| Crystal | Symmetry | Case | Method | Result | experimental value |
|---|---|---|---|---|---|
| Cu2SiSe3 | Imm2 | - | optB88-vdW | ΔEf -0.21 eV/atom | - |
| ScSnTe | P4/nmm | at 4 GPa | r2SCAN-L | computed energy gap 0.00 eV | - |
| orthorhombic Ca2SnO4 (calcium orthostannate) | Pbam | at 9 GPa | PBEsol | mean atomic volume 12.1 Å³ per atom | Ca2SnO4 (Pbam) at ambient pressure: volume = 13.02 Å³/atom (diffraction) |
| trigonal HgMn3SeTe3 | P3m1 | at the lattice parameters of HgZn3SeTe3 | r²SCAN | maximum site-projected spin moment 4.542 Bohr magnetons | - |